Calculated properties

Compound	Space group	Case	measured	Theory	Result
Tl3HgF3	#8	-	-	optB86b-vdW	calculated least direct gap 2.41 eV
Sc4CI4Cl	C2/m	-	-	r2SCAN+rVV10	highest plasma frequency 2.59 eV; ratio of the highest to the middle plasma frequency 2.5
BaCuScS3	#63	-	-	PBEsol	mean width of the phonons, as a share of their frequency, at 300 K by the Boltzmann equation in PBEsol 2.0 %; lattice thermal conductivity in PBEsol at 300 K in the worst direction 2.49 W/(m K); ratio of the lattice thermal conductivity in PBEsol at 300 K in the best direction to that in the worst 1.9; lattice thermal conductivity in its best direction at 300 K by the Boltzmann equation in PBEsol 4.63 W/(m K); free path beyond which half of the heat is carried at 300 K by the Boltzmann equation in PBEsol 15.0 nm; mean lattice thermal conductivity with one isotope of each element at 300 K by the Boltzmann equation in PBEsol 3.40 W/(m K)
Rb3TaO4	#8	-	-	r2SCAN+rVV10	lowest optical vibration at Γ -27 cm⁻¹; highest vibration at Γ, with the longitudinal shift 854 cm⁻¹
LiBaAuSb2	#129	pair: Au Li	-	a learned potential	cost of the cheapest exchange of two atoms by a learned potential -0.43 eV; height of the lowest other order in a small cell by a learned potential -50 meV per atom
RbGeBr3	Amm2	-	-	r2SCAN+rVV10	formation energy -1.17 eV per atom
Li2S2	#136	-	-	LDA	depth of absorption at 30.4 nm by TDDFT 616.5 nm; depth of absorption at 58.4 nm by TDDFT 27.2 nm; reflectance at 30.4 nm by TDDFT 0.10 %; reflectance at 58.4 nm by TDDFT 4.6 %; depth of absorption at 30.4 nm over that at 58.4 nm 22.7
PbBi2S4	R-3m	-	PbBi2S4 (galenabismuthite, Pnma): density = 7.04 g/cm³ (298 K)	r2SCAN+rVV10	density 6.84 g/cm³; energy above competing phases 27 meV/atom; cohesive energy 3.42 eV/atom
Na2Au3Si	#166	-	-	isotropic Eliashberg theory in PBEsol	superconducting temperature by isotropic Eliashberg theory 0.7 K
KHgCl	Cmcm	wavelength: 633, thickness: 10	-	r2SCAN, for the best-conducting or the mean polarisation	energy of the lowest plasmon for the best-conducting or the mean polarisation 0.96 eV
rock-salt LiCl	Fm-3m	-	band gap = 9.4 eV (NaCl structure)	HSE06	calculated band gap 7.90 eV
ScAl2CON	R-3m	-	-	r2SCAN	calculated band gap 0.43 eV
NaZnN3Te	#39	-	-	r2SCAN	formation energy 0.52 eV per atom
La2DyAl	P4/mmm	-	-	r2SCAN	volume 29.5 Å³ per atom
ThGeO4	I41/a	-	-	r2SCAN	highest vibration at Γ, without the longitudinal shift 774 cm⁻¹; strongest Raman line between 700 and 1400 cm⁻¹ 774 cm⁻¹; scattering efficiency of the strongest Raman line between 700 and 1400 cm⁻¹ 92.6 10⁻⁹ per cm and steradian; scattering efficiency of all the Raman lines between 700 and 1400 cm⁻¹, longitudinal ones aside 92.6 10⁻⁹ per cm and steradian; share of the strongest Raman line between 700 and 1400 cm⁻¹ in the spectrum's area 20 %
ordered CuTe0.25S0.75	#164	-	-	r2SCAN+rVV10	magnetic moment 0.00 μB per atom
Cs3Sn2Br9	#156	-	-	DD-r2SCANH with spin-orbit coupling	calculated band gap 1.72 eV
K2Si4O9	#176	-	K2Si4O9 (amorphous): refractive index = 1.495 (at 589 nm)	r2SCAN, of the electrons alone, at long wavelengths	refractive index 1.617; birefringence 0.011
CeRuGa2	#63	-	-	r2SCAN	magnetic moment 0.00 μB per atom
KNaSO4	P3m1	-	-	r2SCAN	highest vibration at Γ, without the longitudinal shift 1223 cm⁻¹
Cs2KInCl6	Fm-3m	-	-	rev-vdW-DF2	magnetic moment 0.00 μB per atom
VSbO4	C2/c	-	-	HSE06	calculated least direct gap 2.94 eV
CdZn3S4	P-43m	-	Cd0.25Zn0.75S (alloy, P63mc): band gap = 3.2 eV (film, optical absorption)	HSE06	calculated band gap 2.94 eV
pyrite-type RuTe2	-	-	-	r2SCAN	share of the lattice thermal conductivity that is tunnelling between modes at 300 K by the Boltzmann equation in r2SCAN 2 %; ratio of the best direction's lattice thermal conductivity to the worst's at 300 K by the Boltzmann equation in r2SCAN 1.00; lattice thermal conductivity in its worst direction at 300 K by the Boltzmann equation in r2SCAN 17.06 W/(m K); mean width of the phonons, as a share of their frequency, at 300 K by the Boltzmann equation in r2SCAN 0.2 %; lattice thermal conductivity in its best direction at 300 K by the Boltzmann equation in r2SCAN 17.06 W/(m K); free path beyond which half of the heat is carried at 300 K by the Boltzmann equation in r2SCAN 58.6 nm
AgAuCl4	#82	-	-	HSE06	calculated least direct gap 2.00 eV
Ti2SnO6	#12	-	-	r2SCAN	magnetic moment 0.00 μB per atom
MnS	P63mc	-	-	HSE06	magnetic moment 0.00 μB per atom
Hg3PoF6	#1	-	-	optB86b-vdW	density 7.63 g/cm³; energy above competing phases 27 meV/atom
CdI2	#51	-	-	optB86b-vdW	magnetic moment 0.00 μB per atom
K4SrU3O12	#229	-	-	r2SCAN+rVV10	lowest optical vibration -65 cm⁻¹; highest vibration at Γ, with the longitudinal shift 796 cm⁻¹
Cs2TeCl	#12	-	-	r2SCAN+rVV10	volume 46.8 Å³ per atom
InBr	#129	-	InBr (Cmcm): band gap = 2.13 eV (single crystal, 2 K, wavelength-modulated absorption)	HSE06	calculated band gap 1.52 eV